DFT results

HSE06 gives the lithium palladium antimonide LiPd$_{2}$Sb (space group Fm$\bar{3}$m) (same cell size and shape as YPd$_{2}$Sb) a density of states within about 0.2 eV of the Fermi level of 0.391 states/eV per atom, a mean Fermi velocity of 8.558 10⁵ m/s, a shear modulus (Hill average) of 9.64 GPa, a Young's modulus (Hill average) of 26.10 GPa, an elastic constant C11 of 46.01 GPa and an elastic constant C12 of 21.54 GPa. In experiments on unstrained Nb2O5 (orthorhombic T-phase, Pbam), the band gap is 3.42 eV (powder, UV-vis spectroscopy). TASK gives R-Nb$_{2}$O$_{5}$ ((010) plane strained biaxially by +2%, remaining dimensions unchanged) a calculated smallest direct gap of 3.877 eV. EAM (force field) predicts that NiCu3Al (space group I4mm) (remark: doubtful: it relaxed to a cell whose proportions differ from the given one's by over 8%; without LO-TO splitting) has a highest zone-center phonon frequency of 267 cm⁻¹. rVV10 gives Sn$_{4}$SSe$_{6}$Te (space group P3m1) a lowest optical phonon at the zone centre (negative if imaginary) of 14.47 cm⁻¹. BLYP predicts that the barium scandium iron oxide Ba$_{2}$ScFeO$_{6}$ (space group P4/mmm) (120° spin-spiral state) has a net magnetic moment of 0.00 μB per atom. PBEsol+DMFT predicts that the titanium sulfide TiS$_{2}$ (space group P4$_{2}$/mnm) has a largest lasting moment of a d shell in the paramagnet of 0.000 μB and a largest instantaneous moment of a d shell of 1.462 μB. r²SCAN gives Ba3As2O8 (space group R-3m) (on the lattice of Ba3Nb2O8) a hole mass (harmonic mean over directions) of 2.587 m_e. LDA gives the cadmium manganese sulfide CdMnS$_{2}$ (space group Cm) ((100) plane strained biaxially by +1%, remaining dimensions unchanged) a largest spin moment on one atom of 4.296 μB. r²SCAN predicts that Mg$_{2}$Hg$_{2}$S$_{3}$Se (space group Cmm2) has a bulk modulus of 56 GPa. LDA predicts that Sn$_{3}$GeSe$_{4}$ (space group R3m) (+0.5% strain applied along the [0001] axis) has an energy relative to the unstrained cell of 0.064 meV/atom and a uniaxial stress, positive in tension of 0.161 GPa. r2SCAN+D3(BJ) predicts that the bismuth telluride Bi$_{8}$Te$_{3}$ (space group R$\bar{3}$m) (uniaxially strained by -3% along [0001], zero transverse strain) has a mean distance to the nearest neighbour of 3.074 Å, a shortest distance from Te to its first shell of neighbours of 3.074 Å and a longest distance from Te to its first shell of neighbours of 3.237 Å. PBEsol predicts that the Rh-Ni-Cu-Al compound RhNiCu$_{3}$Al$_{5}$ (space group P4mm) (biaxially strained by -1% in the (100) plane) has a volume of 12.6 Å³ per atom. r²SCAN predicts that the Nb-Mn-Al compound Nb$_{2}$Mn$_{3}$Al (space group P4/mmm) has a density of 6.839 g/cm³, a mean distance to the nearest neighbour of 2.696 Å, a lattice constant a of 3.173 Å, a lattice constant c of 9.106 Å and a mean distance from the Nb site to its 8 nearest neighbours of 2.714 Å. PET-OMAD-S (machine-learned potential) predicts that Y$_{4}$PbPTe$_{2}$ (space group Imma) (remark: without LO-TO splitting) has a highest zone-center phonon frequency of 202 cm⁻¹. r²SCAN gives SrAg2Pd (space group Cmcm) a volume of 22.1 Å³ per atom. r²SCAN predicts that AlSiGe$_{2}$C$_{3}$N (space group Pm) has a calculated band gap of 2.48 eV. PET-OMat-S (machine-learned potential) gives the Ta-Rh-Pd-Zn compound TaRhPdZn (space group I$\bar{4}$m2) a volume of 15.1 Å³ per atom. PBEsol predicts that the Hf-Zn-Bi compound HfZnBi (space group I4/mmm) has a volume of 21.7 Å³ per atom. r²SCAN gives the barium hafnium titanium oxide Ba$_{6}$HfTi$_{3}$O$_{14}$ (space group Amm2) (same cell size and shape as Ba$_{6}$HfZr$_{3}$O$_{14}$) a mean distance to the nearest neighbour of 2.220 Å and a mean distance from the Ti site to its 6 nearest neighbours of 2.049 Å. r²SCAN gives Sr3Pd7Cu2 (space group R-3m) (at 2.5 GPa) a lattice constant a of 5.457 Å, a lattice constant c of 25.65 Å, a density of 8.545 g/cm³, a mean distance to the nearest neighbour of 2.723 Å and a mean distance from the Pd site to its first shell of neighbours of 2.693 Å. BLYP gives MgB2GeO6 (space group R-3) a formation energy of -2.32 eV per atom. HSE06 gives the Ta-Zr-W compound TaZr$_{4}$W$_{5}$ (space group P4/mmm) a volume of 18.2 Å³ per atom. PBEsol gives the lanthanum copper nitride LaCuN$_{3}$ (space group R$\bar{3}$m) (same cell size and shape as LaCuO$_{3}$) a density of states within about 0.4 eV of the Fermi level of 0.701 states/eV per atom. PET-OMat-S (machine-learned potential) predicts that Zn$_{6}$NPBi$_{2}$ (space group Fm$\bar{3}$m) has a volume of 18.9 Å³ per atom. r²SCAN gives the scandium iron gallium germanide Sc$_{3}$FeGa$_{3}$Ge$_{2}$ (space group P$\bar{6}$2m) (biaxially strained by +2% in the (10$\bar{1}$0) plane) a volume of 17.3 Å³ per atom. PBEsol gives VAg2 (space group Immm) (remark: not the ground state; doubtful; without LO-TO splitting) a highest zone-center phonon frequency of 204 cm⁻¹. TM gives CoAuCu4Sn6 (space group P-3m1) (at 5 GPa) a density of states within about 0.4 eV of the Fermi level of 0.403 states/eV per atom. r²SCAN predicts that Mg$_{3}$RuPd$_{2}$InGe$_{2}$ (space group Amm2) has an elastic Debye temperature of 304.6 K. r²SCAN gives the Co-Ag-Al compound CoAgAl$_{2}$ (space group Fm$\bar{3}$m) (at 7.5 GPa) a volume of 13.0 Å³ per atom. HSE06 gives the barium hafnium sulfide Ba$_{4}$Hf$_{3}$S$_{10}$ (space group I4/mmm) ([100], [001] shear strain component = +2.4%) a calculated smallest direct gap of 1.744 eV. rev-vdW-DF2 predicts that the W-Au compound W$_{3}$Au (space group Pm$\bar{3}$n) (+1.6% strain applied along the [111] axis) has a calculated band gap of 0.00 eV. r²SCAN gives Rb2CsNbO4 (space group I-42m) (+1.5% shear strain between [001] and [100]) (remark: doubtful) a hole mass (harmonic mean over directions) of 2.972 m_e.